Calculated properties

BaZnOSe [P63mc] by MACE-MPA-0+D3(BJ) (machine-learned potential) => incompressibility 55 GPa
Y2NBi [No. 129] by AM05 => theoretical E_gap 0.00 eV
InSrAs [No. 156] by PET-OMat-S (machine-learned potential) (remark: without LO-TO splitting) => maximum zone-center phonon frequency (no LO-TO splitting) 155 cm⁻¹
ordered InAs0.4Sb0.6 [No. 44] by DFT-r2SCAN => longest In–X distance (X = first-shell neighbor) 2.839 angstrom
CdCaAsH [No. 186], cell parameters taken from CaCdPH by DFT-r2SCAN (remark: without LO-TO splitting) => maximum zone-center phonon frequency (no LO-TO splitting) 1411 cm⁻¹
Na3Br2Cl [No. 63] by DFT-HSE06 => theoretical E_g^dir 5.602 eV
PbHfO3 (lead hafnium oxide) [No. 11] by PET-OMat-S (machine-learned potential) => volume 15.4 Å³/atom [experiment: PbHfO3 (Pbam): volume 13.97 Å³/atom (diffraction)]
LaO2 [No. 38] by MS0 => volume 15.5 Å³/atom
SrSeO4 (strontium selenate) [No. 88], (001) in-plane biaxial strain of -1.5% by PET-MAD-S 1.6 (machine-learned potential) => volume 13.6 Å³/atom [experiment: unstrained SrSeO4 (P21/c): volume 14.52 Å³/atom (diffraction)]
L12 TiAl3 [Pm-3m] by DFT-PBEsol => volume 15.4 Å³/atom
ScGaAlN3 [P3m1], +0.75% biaxial strain in the (0001) plane by DFT-PBEsol => volume 9.8 Å³/atom
TiSrBaTe2Se2 [No. 4] by PET-OMat-S (machine-learned potential) => frequency of the highest optical mode at Γ in the computed cell 353.9 cm⁻¹
Sr2Bi3 [C2/m] by MACE-MPA-0 (machine-learned potential) => volume 36.8 Å³/atom [experiment: Sr2Bi3 (Pnna): volume 35.03 Å³/atom (diffraction)]
wolframite-type magnesium molybdate [No. 13], (001) in-plane biaxial strain of -2.4% by DFT-PBEsol => theoretical E_gap 2.55 eV [experiment: unstrained MgMoO4 (C2/m): band gap 4.97 eV (single crystal, optical absorption edge)]
In3AlP3As [Amm2], +1.2% biaxial strain in the (010) plane by r²SCAN+D3(BJ)-ATM => lowest optical phonon frequency at Γ (imaginary shown as negative) 54.69 cm⁻¹
ordered Hf0.5Zr0.5V5 [No. 12], (001) in-plane biaxial strain of -0.8% by DFT-HSE06 => theoretical E_gap 0.00 eV
TiO2 (titanium(IV) oxide) [No. 154] by rigid-ion Morse (force field) => volume 19.2 Å³/atom [experiment: TiO2 (P42/mnm): volume 10.40 Å³/atom (diffraction)]
two-layer pseudowollastonite (monocalcium silicate), uniaxial [001] strain of +1.2% by DFT-r2SCAN => lowest optical phonon frequency at Γ (imaginary shown as negative) 79.10 cm⁻¹, mean clamped-ion dielectric constant 2.717, direction-averaged n(0) 1.648 [experiment: unstrained CaSiO3 (pseudowollastonite, C2/c): refractive index 1.611 (at 589 nm)]
Au5IrCr2 [No. 139] by OFR2 => volume 16.0 Å³/atom
Li3H3ICl2Br3 [No. 8] by DFT-r2SCAN => crystallographic density D_x 2.626 g cm⁻³, average nearest-neighbor distance ⟨d_NN⟩ 1.936 angstrom, lattice parameter a 7.196 angstrom, lattice constant b 12.57 angstrom, c 7.364 angstrom, lattice parameter β (conventional cell) 118.9 deg
AlSc2RhS6 [No. 148] by DFT-PBEsol (remark: doubtful) => static dielectric constant κ 22.1
Sr3SeTe2 [No. 12] by MACE-MPA-0 (machine-learned potential) => volume 35.6 Å³/atom
Nb3Sb [Pm-3n] by MS1 => average DOS within approximately ±0.4 eV of the Fermi level 0.695 states/eV per atom
Ba2RbSbO [No. 123] by DFT-PBEsol => volume 30.9 Å³/atom